First-principles data

We ran vdW-DF2 on the La-Ir-Ga compound LaIrGa5 in P4/mmm, tetragonal (remark: without LO-TO splitting) and found that its highest zone-center phonon frequency is 195 cm⁻¹.

When LaPtSn in P-6m2 is calculated with hybrid DFT (HSE06), the volume is 24.8 Å³ per atom. When LaPtSn (Pnma) is measured, the volume is 23.63 Å³/atom (diffraction).

We ran DFT (PBEsol) on the Sc-Mn-Ni-Au compound Sc2MnNiAu8 in I4/mmm, tetragonal and found that its bulk modulus is 147 GPa.

We ran HSEsol on In5Sb3SnTe in P1, triclinic (-3.6% axial strain along [010] at fixed cross-section) and found that its computed band gap is 0.25 eV.